With DFT (LDA), we obtain for γ-H₂CdO₂ a theoretical energy band gap of 1.56 eV. When H2CdO2 (P-3m1) is measured, the band gap is 4.45 eV (nanostructure, 40 nm, optical absorption).